Simulation summary

## orthorhombic Ag5PS4 (Cmc2_1, no. 36)
MACE-MPA-0 (machine-learned potential) results
frequency of the lowest Γ-point optical mode (negative values denote imaginary frequencies): 18.62 cm^-1

## PtNiAl (P3m1)
PET-OMat-S (machine-learned potential) results
frequency of the lowest Γ-point optical mode (negative values denote imaginary frequencies): 86.74 cm^-1

## monoclinic Ga4PAs3 (Pm, no. 6), at 0.5 GPa
HSE06@PBE results
calculated lowest direct bandgap: 1.525 eV
experiment: Ga4PAs3 (alloy, F-43m): band gap 1.72 eV (film, photoluminescence)

## Ga8TeSe7 (P3m1)
vdW-DF-C09 results
average electron effective mass: 0.09 m0

## Ti4CN3 (Cmmm)
MACE-MPA-0 (machine-learned potential) results
enthalpy of formation: -1.59 eV atom⁻¹

## Ga2TeSe (R3m), +2% biaxial strain in the (0001) plane
DFT-LDA results
remark: without LO-TO splitting
highest optical phonon frequency at Γ: 294 cm^-1

## rhombohedral Pb2Si3C3Sn2 (R3m, no. 160)
SevenNet-0 (machine-learned potential) results
cell volume per atom: 18.8 Å^3/atom

## hexagonal WMoCo6 (P-6m2, no. 187), at 5 GPa
EAM (force field) results
cell volume per atom: 11.8 Å^3/atom